B20 CoSi
functional: DFT (PBEsol)
K0: 242 GPa
experimental value: bulk modulus = 207 GPa

YMn2Ge2C (P4/mmm)
functional: MACE-MPA-0 (machine-learned potential)
K0: 144 GPa

HfWC₂ (hafnium tungsten carbide) (#123), using the HfNbC₂ cell parameters
functional: DFT (PBE)
K0: 244 GPa

Li-Pd-In compound LiPdIn₂ (#225)
functional: DFT (PBE)
K0: 68 GPa